Computed values

rev-vdW-DF2 gives the tantalum indium fluoride TaIn2F8 in C2/m a V/N of 16.3 Å³ per atom.
r2SCAN+D3(BJ) gives PbCdBr2I2 in C2/m a V/N of 36.1 Å³ per atom.
DFT (r2SCAN) predicts that BaCa3Ir2Ag2N2 in Fmmm has a V/N of 20.9 Å³ per atom.
DFT (r2SCAN) predicts that the Mo-Ru-Ir-Al compound Mo2RuIr5Al4 in I4/mmm (+0.8% [100] uniaxial strain) has a V/N of 13.8 Å³ per atom.
PET-OMAD-S (machine-learned potential) gives the niobium germanide NbGe2 in I4/mmm a V/N of 16.0 Å³ per atom.
r2SCAN+SOC gives CuGaW2O6 in R3 (+1.6% biaxial strain in the (0001) plane) a V/N of 10.6 Å³ per atom.
SevenNet-0 (machine-learned potential) gives CaGa2SiPN3 in Cm a V/N of 14.4 Å³ per atom.
PET-MAD-S 1.6 (machine-learned potential) predicts that the calcium platinum nitride CaPtN in P42/mmc (under biaxial strain of +1.5% in the (110) plane) has a V/N of 17.2 Å³ per atom.
DFT (LDA) gives the Ir-Pt-Pd compound IrPt2Pd in P4/mmm a V/N of 14.5 Å³ per atom.
vdW-DF-cx gives the Sr-Pd-Pt compound Sr2PdPt in R3m a V/N of 32.4 Å³ per atom.
hybrid DFT (HSE06) predicts that the zirconium palladium antimonide Zr2PdSb3 in P-4m2 has a V/N of 22.2 Å³ per atom.
DFT-PBEsol predicts that Heusler TiCo2Al in Fm-3m has a V/N of 11.9 Å³ per atom.
DFT-PBEsol predicts that TaW4N5 in Amm2 has a V/N of 10.2 Å³ per atom.
DFT (LDA) predicts that the silver copper gallium fluoride Ag2CuGaF6 in C2/m has a V/N of 12.5 Å³ per atom.
DFT (r2SCAN) predicts that the Sc-La-Zn compound ScLa2Zn3 in P4/mmm has a V/N of 23.4 Å³ per atom.
vdW-DF3-opt1 gives the Rh-Pt-Al compound RhPt2Al3 in P4/mmm a V/N of 14.2 Å³ per atom.
optPBE-vdW gives KCdSbCl6 in P312 (under biaxial strain of -1% in the (0001) plane) a V/N of 30.6 Å³ per atom.
DFT (LDA) predicts that LiNbO3-type ZnGeO3 in R3c has a V/N of 9.3 Å³ per atom.
DFT-PBEsol predicts that the Mg-Cd-Ni-Zn compound Mg2CdNi3Zn2 in Immm has a V/N of 13.7 Å³ per atom.
DFT (r2SCAN) gives the Cu-Ag compound Cu2Ag in Fd-3m a V/N of 13.5 Å³ per atom.
DFT-PBEsol gives Ru2TiCN2 in I4/mmm a V/N of 9.6 Å³ per atom.
r2SCAN+SOC predicts that the Mg-Hf-Zr-Pd compound MgHfZrPd in P4mm has a V/N of 19.9 Å³ per atom.
PET-OMat-S+D3(BJ) (machine-learned potential) predicts that InGa3Se4I4 in P1 has a V/N of 31.9 Å³ per atom.
DFT-PBEsol predicts that the vanadium niobium molybdenum silicide V2NbMoSi4 in Pmm2 has a V/N of 14.0 Å³ per atom.
mBEEF gives the Ca-Rh-Ga compound CaRh3Ga2 in P6/mmm a V/N of 17.0 Å³ per atom.
DFT-PBEsol predicts that the Mg-Pd compound MgPd5 in Cmmm (under 3 GPa) has a V/N of 14.5 Å³ per atom.
PET-MAD-S 1.6 (machine-learned potential) gives AgAl2AsTe2 in I-4m2 a V/N of 28.0 Å³ per atom.
PET-OMAD-S (machine-learned potential) predicts that Cs2K2Mg4SbAs3 in I4mm has a V/N of 29.9 Å³ per atom.
DFT-PBEsol gives YZrTaO6 in P42nm a V/N of 12.9 Å³ per atom.
Experimentally, SnSe2 (P-3m1) has a volume of 25.64 Å³/atom (diffraction). BEEF-vdW predicts that SnSe2 in R-3m has a V/N of 30.2 Å³ per atom.
r2SCAN+D3(BJ) gives the yttrium vanadium sulfide YVS4 in P-1 (under 2 GPa) a V/N of 22.6 Å³ per atom.
DFT (LDA) gives the titanium gallium carbide Ti6Ga2C in P-62m a V/N of 14.0 Å³ per atom.